{"formula": "magnesium scandium gallium oxide MgScGaO4", "sg": "#160", "case": "Pb at the Ga position, substitution level 1/4", "xc": "SCAN", "total magnetic moment per cell [μ_B]": 0.912, "largest single-site spin moment (m_max) [μ_B]": 0.190}
{"formula": "magnesium metasilicate", "sg": "#12", "xc": "DFT-PBEsol", "arithmetic mean of the Voigt and Reuss shear moduli [GPa]": 69.48, "Hill-averaged Young's modulus [GPa]": 183.6, "polycrystalline Poisson's ratio ν (Hill average)": 0.322, "polycrystalline longitudinal sound velocity [km s⁻¹]": 8.518, "S-wave velocity of the polycrystalline material [km s⁻¹]": 4.369, "lab value": "MgSiO3 (Pbca): Poisson's ratio 0.215 (295 K, Voigt-Reuss-Hill average of measured elastic constants); MgSiO3 (bridgmanite, Pnma): transverse speed of sound 6.69 km/s; MgSiO3 (orthorhombic perovskite (Pbnm), Pnma): shear modulus 175 GPa (300 K, Brillouin light scattering); MgSiO3 (perovskite, Pnma): longitudinal speed of sound 10.94 km/s (298 K); MgSiO3 (phase not stated): Young's modulus 90 GPa (ceramic)"}
{"formula": "Cd2Hg3Se2Te3", "sg": "#44", "case": "(100) surface, film 6.8 angstroms in thickness", "xc": "DFT-PBEsol", "electron affinity [eV]": 4.2}
{"formula": "Cu-Sn compound CuSn4", "sg": "#68", "case": "(110) surface, film 5.6 angstroms in thickness", "xc": "PBE+D3", "remark": "doubtful", "density of states within about 0.2 eV of the Fermi energy [states/eV per atom]": 0.399}
{"formula": "Fe6PtPd", "sg": "P4/mmm", "case": "Cr substituting for Fe (site 2 of 2), 1 in 24", "xc": "MACE-MPA-0 (machine-learned potential)", "energy of substitution [eV]": 0.1}
{"formula": "ε-Ag3Sn", "sg": "#59", "case": "(100) surface, film 7.3 angstroms in thickness", "xc": "r2SCAN+rVV10", "workfunction [eV]": 4.5}
{"formula": "indium gallium arsenide In2GaAs3", "sg": "#156", "case": "(11-20) surface, film 8.4 angstroms in thickness", "xc": "MACE-MPA-0 (machine-learned potential)", "surface energy per unit area [J/m^2]": 0.4}
{"formula": "zirconium titanium nitride ZrTiN2", "sg": "#123", "case": "neutral Zr antisite on the Ti site, supercell of 32 atoms", "xc": "DFT-PBE", "density of states within about 0.4 eV of the Fermi energy [states/eV per atom]": 0.371}
{"formula": "Mg5Zn2O7", "sg": "C2/m", "case": "(001) surface, 13.2 Å film", "xc": "DFT-r2SCAN", "surface energy per unit area [J/m^2]": 1.6}
{"formula": "BN", "sg": "F-43m", "xc": "DFT-PBE", "cell volume per atom [A^3/atom]": 6, "lab value": "volume 5.91 Å³/atom (diffraction)"}
{"formula": "W3MoO12", "sg": "P4mm", "xc": "PBE+rVV10L", "remark": "doubtful: it includes the strain energy of another functional's geometry", "ΔHf [eV atom⁻¹]": -2.1}
{"formula": "tantalum niobium carbide Ta2NbC3", "sg": "#164", "xc": "PET-OMAD-S (machine-learned potential)", "cell volume per atom [A^3/atom]": 11}